| compound | symmetry | system | method | remark | highest Γ-point phonon frequency [cm⁻¹] | experiment |
|---|---|---|---|---|---|---|
| MoIr | P4/mmm | - | HSE06 | without LO-TO splitting | 166 | - |
| ZnSiAsP | I2_12_12_1 | - | r²SCAN | without LO-TO splitting | 464 | - |
| Tl7Sn3 | C2/m | - | PBEsol | without LO-TO splitting | 92 | - |
| InGa3P2As2 | P3m1 | at 1 GPa | HSE06 | without LO-TO splitting | 378 | - |
| HfTi2S6 | P-31m | biaxially strained by -1.5% in the (0001) plane | LDA | without LO-TO splitting | 371 | - |
| Rb3CuI2 | Immm | - | PBEsol | without LO-TO splitting | 83 | - |
| Heusler MnCo2Ge | - | P = 5 GPa | r²SCAN | without LO-TO splitting | 294 | - |
| α-Bi2SeO5 | - | biaxially strained by -1.6% in the (100) plane | rVV10 | without LO-TO splitting | 746 | - |
| In2TlAl2Sb5 | Imm2 | - | PET-OMat-S (machine-learned potential) | without LO-TO splitting | 292 | - |
| Mg2MnI6 | C2/m | - | rVV10 | without LO-TO splitting | 234 | - |
| YNiAuZn | R3m | - | SevenNet-l3i5 (machine-learned potential) | without LO-TO splitting | 198 | - |
| copper aluminum dioxide | I-42d | - | PBEsol | without LO-TO splitting | 776 | CuAlO2 (rhombohedral delafossite, R-3m): highest zone-centre phonon 767.2 cm⁻¹ (Raman spectroscopy) |
| CsTaAs2 | I-42d | - | PBEsol | without LO-TO splitting | 315 | - |
| Cu2Ag | Fd-3m | - | PET-OMat-S (machine-learned potential) | without LO-TO splitting | 317 | - |
| stannite CuMn2InSe4 | - | biaxially strained by -0.75% in the (001) plane | SevenNet-0 (machine-learned potential) | without LO-TO splitting | 197 | - |
| TiMnMo | Imma | - | PBEsol | without LO-TO splitting | 380 | - |